{"compound": "Li2TeO3", "space_group": "Cc", "system": "-1% biaxial strain in the (100) plane", "lab value": "unstrained Li2TeO3 (C2/m): volume 27.53 Å³/atom (diffraction)", "method": "DFT-LDA", "mean atomic volume [Å3/atom]": 12}